DFT results

Task: estimate the PET-MAD-S 1.6 (machine-learned potential) result for Tl4ClBr3 (Cmmm) (remark: without LO-TO splitting).
Answer: highest-frequency Γ mode without LO–TO splitting 108 cm⁻¹

Q: What does MACE-MPA-0 (machine-learned potential) give for BaCsClI₂ (P4/mmm, No. 123) (remark: without LO-TO splitting)?
A: The highest-frequency Γ mode without LO–TO splitting is 205 cm⁻¹.

Task: estimate the PET-MAD-S 1.6 (machine-learned potential) result for beta-NiAl ((111)-plane biaxial strain: +4.5%, cell clamped out of plane) (remark: without LO-TO splitting).
Answer: highest-frequency Γ mode without LO–TO splitting 295 cm⁻¹

Q: What does PET-OMAD-S (machine-learned potential) give for Ga₂HgLi₂As (P3m1, No. 156) (remark: without LO-TO splitting)?
A: The highest-frequency Γ mode without LO–TO splitting is 270 cm⁻¹.

Task: estimate the MACE-MPA-0 (machine-learned potential) result for PbGa2ZrO6 (R32) (remark: without LO-TO splitting).
Answer: highest-frequency Γ mode without LO–TO splitting 674 cm⁻¹

Q: What does SevenNet-l3i5 (machine-learned potential) give for SnInAg₉Sb (P4mm, No. 99) (remark: without LO-TO splitting)?
A: The highest-frequency Γ mode without LO–TO splitting is 126 cm⁻¹.

Q: What does PBEsol+D3 give for ordered GaTe₀.₅Se₀.₅ (R3m, No. 160) (remark: without LO-TO splitting)?
A: The highest-frequency Γ mode without LO–TO splitting is 303 cm⁻¹.

Q: What does DFT-PBEsol give for ordered AlP₀.₄As₀.₆ (I-4m2, No. 119) (uniaxial [100] strain of +2%, laterally clamped) (remark: without LO-TO splitting)?
A: The highest-frequency Γ mode without LO–TO splitting is 434 cm⁻¹.

Task: estimate the DFT-PBEsol result for Zn₂Mg₅O₇ (C2/m, No. 12) (uniaxial [010] strain of +4.5%, laterally clamped) (remark: without LO-TO splitting).
Answer: highest-frequency Γ mode without LO–TO splitting 558 cm⁻¹

Q: What does MACE-MPA-0 (machine-learned potential) give for PdCo₂RuSi₈ (P4/mmm, No. 123) (remark: without LO-TO splitting)?
A: The highest-frequency Γ mode without LO–TO splitting is 361 cm⁻¹.

Task: estimate the DFT-PBEsol result for LaH₃ (Fm-3m, No. 225) (+1% uniaxial strain parallel to [110]) (remark: without LO-TO splitting).
Answer: highest-frequency Γ mode without LO–TO splitting 966 cm⁻¹

Task: estimate the DFT (LDA) result for MnIrS₄ (P2₁/c, No. 14) (remark: without LO-TO splitting).
Answer: highest-frequency Γ mode without LO–TO splitting 463 cm⁻¹

Experiment gives NbS2 (3-layer polytype, R3m) at ambient pressure a highest zone-centre phonon of 450 cm⁻¹ (Raman spectroscopy).
Q: What does rev-vdW-DF2 give for 2H-NbS2 (P63/mmc) (at 2 GPa) (remark: without LO-TO splitting)?
A: The highest-frequency Γ mode without LO–TO splitting is 396 cm⁻¹.

Task: estimate the MACE-MPA-0 (machine-learned potential) result for AlInO₃ (R-3c, No. 167) (remark: without LO-TO splitting).
Answer: highest-frequency Γ mode without LO–TO splitting 667 cm⁻¹

Q: What does DFT-PBEsol give for ordered In₀.₅Al₀.₅Sb (P-4m2, No. 115) (-2.25% (001) biaxial strain) (remark: without LO-TO splitting)?
A: The highest-frequency Γ mode without LO–TO splitting is 321 cm⁻¹.

Task: estimate the PET-OMAD-S (machine-learned potential) result for ordered In₀.₅Al₀.₅P₀.₂₅Sb₀.₇₅ (R3m, No. 160) (remark: without LO-TO splitting).
Answer: highest-frequency Γ mode without LO–TO splitting 404 cm⁻¹

Q: What does SevenNet-0 (machine-learned potential) give for Ni₃CoSi₂ (Pmc2₁, No. 26) (remark: without LO-TO splitting)?
A: The highest-frequency Γ mode without LO–TO splitting is 376 cm⁻¹.

Q: What does PET-OMat-S (machine-learned potential) give for MoZrN₂ (P-6m2, No. 187) (remark: without LO-TO splitting)?
A: The highest-frequency Γ mode without LO–TO splitting is 579 cm⁻¹.

Task: estimate the PET-OMAD-S (machine-learned potential) result for Mg2STe (P3m1) (-1.2% biaxial strain in the (11-20) plane) (remark: without LO-TO splitting).
Answer: highest-frequency Γ mode without LO–TO splitting 343 cm⁻¹

Task: estimate the PET-MAD-S 1.6 (machine-learned potential) result for tetragonal InLiO₂ (-1.2% (001) biaxial strain) (remark: without LO-TO splitting).
Answer: highest-frequency Γ mode without LO–TO splitting 601 cm⁻¹

Q: What does MACE-MPA-0 (machine-learned potential) give for W₅TaN₆ (C2/m, No. 12) (remark: without LO-TO splitting)?
A: The highest-frequency Γ mode without LO–TO splitting is 577 cm⁻¹.

Task: estimate the DFT-PBEsol result for ordered InP₀.₂As₀.₈ (I-4, No. 82) (-2% (001) biaxial strain) (remark: without LO-TO splitting).
Answer: highest-frequency Γ mode without LO–TO splitting 313 cm⁻¹

Experiment gives MgO (rocksalt, Fm-3m) at ambient pressure a highest zone-centre phonon of 401 cm⁻¹ (powder, IR absorption).
Task: estimate the rigid-ion Morse (force field) result for h-BN-type MgO (12 GPa) (remark: without LO-TO splitting).
Answer: highest-frequency Γ mode without LO–TO splitting 680 cm⁻¹

Task: estimate the MACE-MPA-0 (machine-learned potential) result for AuInSb₂ (P3m1, No. 156) (remark: without LO-TO splitting).
Answer: highest-frequency Γ mode without LO–TO splitting 164 cm⁻¹